Formula, Symmetry, System, expt., Theory, Result
ZnTe, F-43m, at 4 GPa, "ZnTe (zinc blende (ZnTe-I), F-43m): bulk modulus 50.6 GPa (powder, high-pressure XRD)", DFT-PBEsol, B0 69 GPa
YPb3, Pm-3m, -, -, DFT-PBEsol, polycrystalline shear modulus in the Voigt-Reuss-Hill approximation 12.83 GPa; isotropic Young's modulus in the Voigt–Reuss–Hill (VRH) scheme 35.79 GPa; C11 63.63 GPa; C12 53.03 GPa; C44 22.85 GPa; Poisson's ratio (Voigt–Reuss–Hill average) 0.395